When TaNbSnTe6 (Cm, No. 8) is calculated with rVV10, the mean atomic volume is 30.1 Å^3/atom.
We ran r2SCAN on Pd3AuBi6Sb2 (R-3, No. 148) and found that its mean atomic volume is 25.8 Å^3/atom.
When Hf4Zr2CN5 (C2/m, No. 12) is calculated with PET-OMat-S (machine-learned potential), the mean atomic volume is 12.0 Å^3/atom.
We ran r2SCAN+D3(BJ) on Mo3WSe8 (Imm2) and found that its mean atomic volume is 20.5 Å^3/atom.
When Ca2Ag (Pnma) is calculated with PET-OMAD-S (machine-learned potential), the mean atomic volume is 31.9 Å^3/atom.
We ran PBEsol on Co4P4TeSe3 (Pc, No. 7) and found that its mean atomic volume is 14.8 Å^3/atom.
When SrPbScBiO6 (R3, No. 146) is calculated with r2SCAN, the mean atomic volume is 14.1 Å^3/atom.
When NiAuSn4 (P2_1/c, No. 14) is calculated with r2SCAN, the mean atomic volume is 23.2 Å^3/atom.
When Ag3Al (R-3m, No. 166) is calculated with PBEsol, the mean atomic volume is 16.4 Å^3/atom.
When AuSnSb (P2_13, No. 198) is calculated with PBEsol, the mean atomic volume is 24.3 Å^3/atom.
When Ga4InAsP4 (C2, No. 5) is calculated with GFN1-xTB (tight binding), the mean atomic volume is 23.2 Å^3/atom.
We ran vdW-DF-cx on CsVN2 (Fd-3m, No. 227) and found that its mean atomic volume is 18.0 Å^3/atom.
We ran r2SCAN on HgZn2S2Te (Imm2, No. 44) and found that its mean atomic volume is 24.2 Å^3/atom.
When Cs4MgAs2 (R-3m, No. 166) is calculated with HSE06, the mean atomic volume is 49.2 Å^3/atom.
When TmS (Fm-3m, No. 225) is calculated with SevenNet-l3i5 (machine-learned potential), the mean atomic volume is 20.0 Å^3/atom.
We ran PET-MAD-S 1.6+D3(BJ) (machine-learned potential) on Pb3Cd2S5 (C2/m, No. 12) and found that its mean atomic volume is 23.7 Å^3/atom.
When Sr5Zn2 (C2/c) is calculated with PBEsol, the mean atomic volume is 39.5 Å^3/atom.
When GeSe2 (Fdd2, No. 43) is calculated with r2SCAN, the mean atomic volume is 28.1 Å^3/atom.
We ran MACE-MPA-0 (machine-learned potential) on Be4Si3GeP2Sb2As4 (P1, No. 1) and found that its mean atomic volume is 20.1 Å^3/atom.
When K4CoP2 (R-3m) is calculated with MACE-MPA-0 (machine-learned potential), the mean atomic volume is 33.6 Å^3/atom.
When Zr3Sn (Pmmn, No. 59) is calculated with r2SCAN, the mean atomic volume is 22.4 Å^3/atom. When Zr3Sn (Pm-3n) is measured, the volume is 22.31 Å³/atom (diffraction).
When Hf3AlC (Cmcm, No. 63) is calculated with PBEsol, the mean atomic volume is 17.0 Å^3/atom.
We ran PBEsol on Ba2SnIn (Cm, No. 8) and found that its mean atomic volume is 44.4 Å^3/atom.
When CdGa2SiAs4 (I-42m, No. 121) is calculated with HSE06, the mean atomic volume is 23.4 Å^3/atom.
We ran MACE-MPA-0 (machine-learned potential) on Y3Sc2SiTe5 (C2/m, No. 12) and found that its mean atomic volume is 30.0 Å^3/atom.
We ran PBEsol on Ba2AsH (P4/nmm, No. 129) and found that its mean atomic volume is 27.5 Å^3/atom.
We ran HISS on PbSrHfS4 (Cmmm, No. 65) and found that its mean atomic volume is 25.5 Å^3/atom.
When ZrCoBC (P4/nmm) is calculated with r2SCAN, the mean atomic volume is 10.5 Å^3/atom.
When Sc2Ti2Ni8Al3Ga (Cm) is calculated with r2SCAN, the mean atomic volume is 13.7 Å^3/atom.
When Al4AsPSb2 (C2, No. 5) is calculated with r2SCAN, the mean atomic volume is 25.3 Å^3/atom.
We ran PET-OMAD-S+D3(BJ) (machine-learned potential) on H3CdSI3 (P1, No. 1) and found that its mean atomic volume is 25.7 Å^3/atom.
We ran PBEsol on CuAu5Ag2In6Sn2 (Fmm2, No. 42) and found that its mean atomic volume is 20.0 Å^3/atom.